LDA predicts that MgZnGe2O4 in Pm, no. 6 has a calculated energy band gap of 2.07 eV.
PET-OMat-S (machine-learned potential) predicts that BaSb2 in Pa-3, no. 205 has a lowest optical-branch frequency at the BZ center (negative for an imaginary mode) of -27.71 cm-1.
PBE gives CuIn in P4/mmm, no. 123 a DOS near EF (about ±0.2 eV) of 0.365 states/eV per atom and a mean carrier speed at the Fermi energy of 11.16 10⁵ m/s.
PET-MAD-S 1.6 (machine-learned potential) predicts that fluorite-type PtGa2 has a polycrystalline shear modulus in the Voigt-Reuss-Hill approximation of 9.18 GPa, a modulus of elasticity (Hill average) of 26.80 GPa, an elastic constant C11 of 123.7 GPa, an elastic constant C12 of 101.6 GPa, an elastic constant C44 of 8.11 GPa and a ν (Hill average) of 0.459.
PBE+U predicts that RbVRe2O8 in P-3m1, no. 164 has a formation energy per atom of -2.18 eV per atom.
r²SCAN+rVV10 predicts that MoW3S8 in Imm2 has a direction-averaged hole mass mh (harmonic mean) of 0.693 m0.
MACE-MPA-0 (machine-learned potential) predicts that HfTi2CN2 in I4mm has a lowest optical-branch frequency at the BZ center (negative for an imaginary mode) of 142.2 cm-1.
HSE06@PBE predicts that BaSrHf2O6 in P4/mmm, no. 123 (under biaxial strain of +1.5% in the (001) plane) has a calculated energy band gap of 5.34 eV.
r2SCAN predicts that Ta5NbC6 in C2/m, no. 12 (uniaxial strain ∥ [100]: -0.8%) has a lattice constant a of 10.40 angstrom, a b lattice parameter of 3.173 angstrom, a unit cell dimension c of 8.918 angstrom, a ρ_calc of 13.31 g/cm^3, an average nearest-neighbour interatomic distance of 2.221 angstrom and a d_min(C–first shell) of 2.215 angstrom.
rev-vdW-DF2 gives PtPdSi in F-43m, no. 216 (uniaxial strain ∥ [001]: -1.5%) an atomic volume of 15.6 Å³/atom.
PBE predicts that AgCuSn in I4/mmm has a DOS near EF (about ±0.2 eV) of 0.319 states/eV per atom.
LDA predicts that orthorhombic FeTe2 has an atomic volume of 20.5 Å³/atom. Experimentally, it has a volume of 21.44 Å³/atom (diffraction).
PBE+D3(BJ) predicts that MoSeS in P-6m2, no. 187 has an atomic volume of 18.5 Å³/atom.
PBE gives ZrO2 in Pbcn, no. 60 a calculated energy band gap of 3.71 eV. As measured, ZrO2 (phase not stated) has a band gap of 5.8 eV (indirect).
GFN1-xTB (tight binding) gives ordered WS0.25Se1.75 in P3m1, no. 156 (+2.4% equibiaxial strain in (0001), other strain components zero) an electron effective mass m* of 0.61 m0.
HSE06@PBE gives Mg2LaTaO6 in R-3, no. 148 (under biaxial strain of -2% in the (0001) plane) a calculated energy band gap of 6.25 eV.
PBE+D3(BJ) gives HfSSe in P3m1, no. 156 (applied [0001]–[1-100] shear of +1.5%) (remark: without LO-TO splitting) an ω_max(Γ) of 304 cm-1.
PBEsol gives ordered PbS0.25Se0.75 in Pmm2, no. 25 a calculated minimum direct energy gap of 0.700 eV.
r2SCAN predicts that MgS2 in R-3m, no. 166 (initial structure: R-3m) has a static εr of 8.3.
PBE predicts that Lu5Fe2B7 in Cmmm, no. 65 has a lattice constant a of 7.849 angstrom, a b lattice parameter of 13.80 angstrom and a unit cell dimension c of 3.754 angstrom.
HSE06@PBE gives ZnSnO3 in C2/m, no. 12 (uniaxial ε_[001] = +4.5%, ε⊥ = 0) a calculated energy band gap of 2.24 eV. When ZnSnO3 (phase not stated) is measured, the band gap is 3.5 eV (1e+20 carriers per cm³).
PBE predicts that Th3P4-type Hf3N4 has a lattice constant a of 6.710 angstrom, a ρ_calc of 13.00 g/cm^3, an average nearest-neighbour interatomic distance of 2.208 angstrom, a d_min(N–first shell) of 2.208 angstrom and a d_max from N to its first coordination shell of 2.617 angstrom. When it is measured, a = 6.701 Å (powder X-ray diffraction) and the density is 13.06 g/cm³ (cubic (c-Hf3N4)).
EAM (force field) predicts that PdAu7 in Cmmm, no. 65 has a polycrystalline shear modulus in the Voigt-Reuss-Hill approximation of 30.36 GPa and a modulus of elasticity (Hill average) of 85.98 GPa.
SCAN predicts that a two-dimensional structure of GeSc2Te4 (uniaxially strained by +1.6% along a shortest lattice vector) has a calculated energy band gap of 0.99 eV.
PBEsol predicts that ordered Hf0.5Zr0.5W2 in F-43m, no. 216 (remark: doubtful: it includes the strain energy of another functional's geometry) has a formation energy per atom of -0.14 eV per atom.
PBE+D3(BJ) predicts that ZrPtS2Se2 in P2/m, no. 10 has a direction-averaged hole mass mh (harmonic mean) of 0.480 m0, a polycrystalline shear modulus in the Voigt-Reuss-Hill approximation of 22.36 GPa, a modulus of elasticity (Hill average) of 56.26 GPa and a ν (Hill average) of 0.258.
r²SCAN+D3(BJ) predicts that TaW3S8 in Pmm2, no. 25 (at a pressure of 2 GPa) has an atomic volume of 17.6 Å³/atom.
LDA gives Hf2Ti7 in Amm2, no. 38 (uniaxial strain ∥ [100]: +1%) a lattice constant a of 2.877 angstrom, a b lattice parameter of 13.56 angstrom, a unit cell dimension c of 7.878 angstrom, a ρ_calc of 7.475 g/cm^3, an average nearest-neighbour interatomic distance of 2.652 angstrom and a d_min(Hf–first shell) of 2.594 angstrom.
HSEsol predicts that Hf3TiS5Se3 in P3m1, no. 156 has a calculated energy band gap of 0.87 eV.
MACE-MPA-0 (machine-learned potential) gives NiFe9 in P-6m2 an atomic volume of 10.8 Å³/atom.
GFN1-xTB (tight binding) predicts that TaSi5C6 in P3m1, no. 156 has a lowest optical-branch frequency at the BZ center (negative for an imaginary mode) of 63.97 cm-1.
HSEsol gives V2MnCoAs2 in R3m, no. 160 (-4.5% equibiaxial strain in (11-20), other strain components zero) a calculated energy band gap of 0.97 eV.